Simulation summary

formula	space group	case	experiment	method	remark	result
pyrite-type stannic oxide	Pa-3, no. 205	-	-	DFT-HSE06	-	lowest Γ-point phonon frequency excluding acoustic modes (imaginary reported as negative) 115.9 cm-1
rhombohedral Co3Si4W	R3, no. 146	-	-	GFN1-xTB (tight binding)	-	V/N 13 Å^3/atom
monoclinic Mg2N4TaZr	P2/m, no. 10	-	-	SevenNet-0 (machine-learned potential)	-	incompressibility 199 GPa
tetragonal Au2Cs3I	P4/mmm, no. 123	-	-	DFT-r2SCAN	-	mh* (harmonic average over directions) 0.410 m_0
monoclinic scandium niobate	P2/c, no. 13	on the lattice of AlNbO4	unstrained ScNbO4 (monoclinic wolframite-type, P2/c): band gap 4.8 eV (powder, UV-vis diffuse reflectance)	HISS+SOC	-	calculated minimum direct band gap 5.806 eV
Mg2SeTe	I-42d	-1.5% biaxial strain in the (100) plane	-	DFT-PBEsol	-	lowest Γ-point phonon frequency excluding acoustic modes (imaginary reported as negative) 57.76 cm-1; isotropic average of the lattice thermal conductivity tensor at room temperature 6.585 W/m-K; lattice thermal conductivity perpendicular to the c axis at room temperature 6.658 W/m-K; lattice thermal conductivity in the c direction at room temperature 6.439 W/m-K; average κL at room temperature (isotopically pure) 6.791 W/m-K
Au3N	Pm-3m	-	-	RPA@r²SCAN	-	formation energy from the elements 0.9 eV per atom
tetragonal AlNi3Ti2	P4/mmm, no. 123	-	-	DFT-r2SCAN	-	C33 226.3 GPa; C44 74.47 GPa; ν_VRH 0.392
trigonal K4O6SSe	P3m1, no. 156	-3% biaxial strain in the (0001) plane	-	DFT-PBEsol	-	εs 9
rhombohedral CdMgO2	R-3m, no. 166	-	-	B3PW91	-	calculated energy gap 3.2 eV
tetragonal AuRhZnZr	I-4m2, no. 119	-	-	MACE-MPA-0 (machine-learned potential)	-	Hill-averaged shear modulus GH 44.27 GPa; Young's modulus (Voigt–Reuss–Hill average) 121.6 GPa; C11 182.6 GPa; C12 147.1 GPa; C13 141.6 GPa; C33 215.2 GPa
tetragonal MgNScZr2	P4/mmm, no. 123	+2.4% biaxial strain in the (001) plane	-	DFT-PBEsol	without LO-TO splitting	highest Γ-point phonon frequency 551 cm-1
rhombohedral In4MgO8Zn	R3m, no. 160	-	-	DFT-PBEsol	doubtful	mean electronic dielectric constant ε∞ 4.695; isotropic average of the lattice thermal conductivity tensor at room temperature 14.00 W/m-K; lattice thermal conductivity perpendicular to the c axis at room temperature 14.71 W/m-K; lattice thermal conductivity in the c direction at room temperature 12.57 W/m-K; average κL at room temperature (isotopically pure) 14.06 W/m-K; n∞ (orientational average) 2.167
tetragonal Nb2PdTi3	P4/mmm, no. 123	-	-	DFT-PBEsol	-	lattice parameter a 3.182 angstrom; unit-cell parameter c 9.620 angstrom; mass per unit volume 7.429 g cm⁻³; average nearest-neighbor distance 2.757 angstrom
orthorhombic Li2NaRh3Sn3Zr3	Imm2, no. 44	-	-	MACE-MPA-0 (machine-learned potential)	-	Hill-averaged shear modulus GH 58.38 GPa; Young's modulus (Voigt–Reuss–Hill average) 151.6 GPa; highest Γ-point phonon frequency of the simulation cell 421.6 cm-1; alloy formation enthalpy from the F-43m parent compounds LiZrRhSn and NaZrRhSn 5.505 meV atom⁻¹; ν_VRH 0.298; speed of sound (longitudinal, polycrystalline) 5.089 km s⁻¹
rhombohedral Br6GeK2Sn	R3, no. 146	on the lattice of Ag2SnGeBr6	-	DFT-r2SCAN	-	lowest Γ-point phonon frequency excluding acoustic modes (imaginary reported as negative) 32.93 cm-1
monoclinic Ir10MnRe	C2/m, no. 12	-	-	optPBE-vdW	-	magnetic moment 0.2 μB/atom
MgGa2Se4	P-42m	-	-	DFT-PBEsol	-	lowest Γ-point phonon frequency excluding acoustic modes (imaginary reported as negative) 74.34 cm-1
orthorhombic AlIn3NSb3	Amm2, no. 38	-	-	DFT-PBEsol	without LO-TO splitting	highest Γ-point phonon frequency 441 cm-1
trigonal P2TaV	P-3m1, no. 164	on the lattice of VWP2	-	DFT-HSE06	-	lowest Γ-point phonon frequency excluding acoustic modes (imaginary reported as negative) 222.0 cm-1
orthorhombic Ba2In3Si	Amm2, no. 38	-	-	DFT-r2SCAN	-	lattice parameter a 10.37 angstrom; lattice parameter b 4.749 angstrom; unit-cell parameter c 8.176 angstrom; average nearest-neighbor distance 3.062 angstrom; average distance between In and its 3 nearest neighbours 2.734 angstrom
Li5H4F	C2/m	-	-	DFT-r2SCAN	-	electron effective mass 0.85 m_0
cubic AuBa2LuO6	Fm-3m, no. 225	-	-	DFT-r2SCAN	doubtful	mh* (harmonic average over directions) 2.606 m_0
tetragonal ZGP	I-42d, no. 122	on the lattice of ZnGeAs2	unstrained ZnGeP2 (I-42d): band gap 2.05 eV (experimental pseudodirect gap quoted from Landolt-Börnstein)	LAK	-	calculated energy gap 1.4 eV
tetragonal C4Si3Zr	P-4m2, no. 115	-	-	GFN1-xTB (tight binding)	without LO-TO splitting	highest Γ-point phonon frequency 715 cm-1
LiMgBN2	I-4m2	-	-	DFT-HSE06	-	calculated minimum direct band gap 4.728 eV
orthorhombic Ge5Sn	Imm2, no. 44	+3% biaxial strain in the (010) plane	-	DFT-r2SCAN	-	density of states N(E) averaged over approximately EF ± 0.2 eV 0.034 states/eV per atom; elastic strain energy 19.56 meV atom⁻¹; avg. in-plane stress (+ = tension) 3.967 GPa
monoclinic Ca2Mg3Pd2	C2/m, no. 12	+2% biaxial strain in the (001) plane	-	DFT-r2SCAN	-	lowest Γ-point phonon frequency excluding acoustic modes (imaginary reported as negative) 75.35 cm-1
tetragonal BaInN	P4/nmm, no. 129	-	-	r²SCAN+rVV10	-	density of states N(E) averaged over approximately EF ± 0.2 eV 0.256 states/eV per atom
TiZrGe2Si2	F222	-	-	DFT-PBEsol	-	lowest Γ-point phonon frequency excluding acoustic modes (imaginary reported as negative) 113.5 cm-1; dimensionless electron–phonon coupling λel-ph 0.339; mean free path of electrons at room temperature 9.947 nm
ZnSnBi2	I-42d	+1.5% uniaxial strain along [001]	-	DFT (LDA)	-	V/N 33 Å^3/atom
monoclinic PdPt5	C2/m, no. 12	-	-	DFT-r2SCAN	-	lowest Γ-point phonon frequency excluding acoustic modes (imaginary reported as negative) 79.42 cm-1